First-principles data

compound & space group & system & method & remark & result & observed \\
\hline
Sn4Si3 & R3m & -1% biaxial strain in the (0001) plane & PET-OMat-S (machine-learned potential) & - & strain energy per atom 1.869 meV/atom; mean biaxial stress (tension positive) -1.019 GPa & - \\
Zn2Cd2S2SeTe & Ama2 & - & PET-OMat-S (machine-learned potential) & - & heat of formation -0.6 eV/atom & - \\
Pd2NiIn & P4/mmm & lattice fixed to that of Pd2AuIn & GGA-PBEsol & - & elastic stiffness coefficient c12 71.75 GPa; elastic stiffness coefficient c13 84.14 GPa; elastic stiffness coefficient c33 133.5 GPa; elastic stiffness coefficient c44 55.42 GPa; largest local spin magnetic moment μ_spin 0.505 Bohr magnetons; isotropic Poisson ratio (VRH) 0.319 & - \\
Cu3Co4Ni5 & Pmm2 & at 10 GPa & GGA-PBEsol & - & volume per atom 10 Å³ per atom & - \\
CSe2 & P4_2/mnm & - & HSE06+D3 & - & conduction-band effective mass 1.22 m₀ & - \\
Mn6CN2 & P-31m & - & HSE & - & DOS near EF (about ±0.2 eV) 0.220 states/eV per atom; spin polarisation in the vicinity of the Fermi level 87.81 %; largest local spin magnetic moment μ_spin 4.058 Bohr magnetons & - \\
C2ZnN2Se2 & C2/m & at 0.5 GPa & r²SCAN & - & calculated energy band gap 1.5 eV & - \\
Mn3CdGe2 & P6/mmm & - & DFT-LDA & - & bulk modulus K 107 GPa & - \\
Sn2Te3 & R-3m & - & rVV10 & - & calculated energy band gap 0.0 eV & - \\
Ge8H24N6NiO4 & P-1 & - & LDA+U & - & calculated energy band gap 2.0 eV & - \\
La4SnTeSe2 & I4/mmm & - & GGA-PBEsol & - & heat of formation -1.6 eV/atom & - \\
Sn3SiO8 & C222 & - & GGA-PBEsol & doubtful & hole eff. mass (directional harmonic avg.) 3.035 m₀ & - \\
Y3Au2Cu3 & P-62m & - & r²SCAN & - & volume per atom 20 Å³ per atom & - \\
Ti3Co4Cu & R-3m & - & HSE & - & calculated energy band gap 0.0 eV & - \\
C15 PuNi2 & - & - & r²SCAN & - & volume per atom 15 Å³ per atom & volume 15.29 Å³/atom (diffraction) \\
AuNi4In & Cmmm & - & GGA-PBEsol & without LO-TO splitting & highest-frequency Γ mode without LO–TO splitting 242 cm^-1 & - \\